First-principles data

When ordered Hg0.5Mg0.5S in P3m1, no. 156 (ε_[0001] = -2%, uniaxial) is calculated with GGA-PBE (remark: without LO-TO splitting), the highest-frequency Γ mode without LO–TO splitting is 317 1/cm.

When PbGeSe2 in P-6m2, no. 187 is calculated with rVV10, the mass density is 5.274 g/cm³, the mean nearest-neighbour (NN) spacing is 2.732 Å, the lattice constant a is 3.947 Å, the cell length c is 20.44 Å and the average Pb-site bond length (4 nearest neighbors) is 3.041 Å.

When intermetallic MnCoPt6 in P4mm, no. 99 (ε_[100] = +1.5%, uniaxial) is calculated with GGA-PBEsol, the cell volume per atom is 14.4 Å^3/atom.

We ran GGA-PBE on rubidium bismuth oxide (RbBiO2) in R-3m, no. 166 and found that its harmonic average of the effective mass of holes over crystal directions is 1.914 m₀.

We ran r²SCAN+D3(BJ) on a sheet of As2Te3 and found that its conduction band minimum below the vacuum level is 4.07 eV.

We ran GGA-PBEsol on RbCuMnS2 in I-4m2 (+1% biaxial strain in the (100) plane) and found that its electron effective mass is 0.87 m₀.

Measurements on unstrained Mg2SiO4 (Pnma) find a volume of 10.37 Å³/atom (295 K, diffraction). We ran r²SCAN on forsterite (Mg2SiO4) (ε_[100] = +1.5%, uniaxial) and found that its cell volume per atom is 10.4 Å^3/atom.

When ScBN2 in R3, no. 146 is calculated with PBE+D3(BJ), the harmonic average of the effective mass of holes over crystal directions is 1.742 m₀.

When B4N3P in P-6m2, no. 187 is calculated with PBE+D3(BJ) (remark: doubtful: the gap is so narrow that the bands may be inverted), the harmonic average of the effective mass of holes over crystal directions is 0.062 m₀.

When potassium niobium oxide (K3NbO8) in I-42m, no. 121 is calculated with r²SCAN, the cell volume per atom is 15.0 Å^3/atom.

When intermetallic CdPd6Au in P4/mmm, no. 123 is calculated with SevenNet-0 (machine-learned potential), the bulk modulus is 144 GPa.

When Ge2In2O5 in P-3m1, no. 164 is calculated with HSE06@PBE, the calculated Eg^dir is 1.339 eV.

When niobium molybdenum telluride (NbMoTe4) in P-6m2, no. 187 (ε_biax = +2.4% in the (0001) plane) is calculated with rev-vdW-DF2, the cell volume per atom is 26.8 Å^3/atom.

When VAl3 (I4/mmm) is measured, a = 3.78, c = 8.321 Å (diffraction). We ran r²SCAN on D022 VAl3 in I4/mmm and found that its lattice constant a is 3.742 Å, its cell length c is 8.236 Å, its mass density is 3.798 g/cm³, its mean nearest-neighbour (NN) spacing is 2.646 Å, its shortest Al–X distance (X in the first shell) is 2.646 Å and its maximum first-shell Al–neighbour separation r_max is 2.782 Å.

We ran DFT-LDA on InBNSb in P3m1 (+2.4% biaxial strain in the (0001) plane) and found that its cell volume per atom is 17.3 Å^3/atom.

Measurements on ZnTe (sphalerite, F-43m) find a band gap of 2.25 eV (at Γ). When zinc telluride (ZnTe) in P63mc, no. 186 is calculated with RPBE, the calculated band gap is 1.07 eV.

When WMo5 in P2/m (-1.5% uniaxial strain along [100]) is calculated with PET-OMat-S (machine-learned potential), the E_strain is 3.098 meV per atom and the stress along the uniaxial loading direction (positive for tension) is -4.311 GPa.

We ran DFT-LDA on Pb4C3Ge in P-43m, no. 215 and found that its bulk modulus is 78 GPa.

We ran DFT-LDA on AlPS4 in I222, no. 23 (remark: doubtful: it includes the strain energy of another functional's geometry) and found that its enthalpy of formation is -0.65 eV atom⁻¹.

We ran GGA-PBEsol on ordered Ta0.2Nb0.8C in C2/m, no. 12 (ε_[010] = -1.5%, uniaxial) and found that its maximum first-shell C–neighbour separation r_max is 2.245 Å and its mean strain normal to the load axis is 0.392 %.

When Mg3FeTe4 in P-4m2 is calculated with DFT-LDA, the DOS within ~0.4 eV of EF is 0.414 states/eV per atom and the maximum site-projected spin moment is 2.689 μ_B.

We ran PBE+D3(BJ) on a sheet of Ga6Te3Se2S and found that its mean nearest-neighbour (NN) spacing is 2.497 Å, its geometric thickness (center to center of the outermost atoms) is 14.20 Å, its lattice constant a is 3.929 Å, its lattice parameter b is 10.12 Å and its average Ga-site bond length (4 nearest neighbors) is 2.550 Å.

When ordered Ge0.75Si0.25O2 in C2, no. 5 is calculated with HSE06@PBE, the calculated Eg^dir is 5.494 eV.

Experimentally, VFe (Pm-3m) has a saturation moment per atom of 0.41 μB (saturation magnetisation). We ran DFT-LDA on intermetallic VFe in Pm-3m, no. 221 and found that its net magnetization is 0.33 Bohr magnetons per atom.